BaMg2Au in R3m, rhombohedral; PET-OMAD-S (machine-learned potential); softest optical mode frequency at q = 0 (negative if unstable) 56.90 cm^-1
RhCu4Al5 in P4/m, tetragonal, (110) surface, 9.3 Å film; HSE06; vacuum work function 4.15 eV
TiNi4Cu3 in Fmmm, Ta substituting for Ti, 1 in 4; PBEsol; average DOS within approximately ±0.4 eV of the Fermi level 0.628 states/eV per atom
CsAgBr2 in P4/nmm, tetragonal; PBEsol; average volume per atom 34.2 Å³ per atom [lab value: CsAgBr2 (Cmcm): volume = 33.86 Å³/atom (diffraction)]
Y4Sn3Si5 in C2, monoclinic; PET-OMAD-S (machine-learned potential); Debye temperature Θ_D from the average sound velocity 211.1 K
SrFeRhAs2 in I-4m2, tetragonal, (100) surface, 6.0 Å film; r²SCAN; γ_surf 0.93 J/m²
LaCo5P3 in Cmcm, orthorhombic; PBEsol+U; average DOS within approximately ±0.4 eV of the Fermi level 0.602 states/eV per atom
CoVO4 in C2/m, monoclinic, Ti atom occupying a vanadium lattice site (Ti_V), 1 in 6; HSE06 (remark: doubtful); calculated maximum bandgap in the neighbourhood of the Fermi energy 2.177 eV
CsKS in P4/nmm, tetragonal, neutral Cs vacancy (VCs), 24-atom cell, from the pure elements; PBEsol+D3(BJ) (remark: doubtful: it includes the strain energy of another functional's geometry); formation energy E_f 3.24 eV
palladium sulfide in P6_3/mmc, hexagonal, (11-20) surface, 5.4 Å film; PBEsol; γ_surf 0.62 J/m²
LaPd5Al2 in I4/mmm, tetragonal; PBEsol; average DOS within approximately ±0.4 eV of the Fermi level 0.290 states/eV per atom
Ti5Ta2Nb in Fmm2, orthorhombic; r²SCAN; a 6.730 Å; length of lattice vector b 8.783 Å; unit-cell parameter c 9.473 Å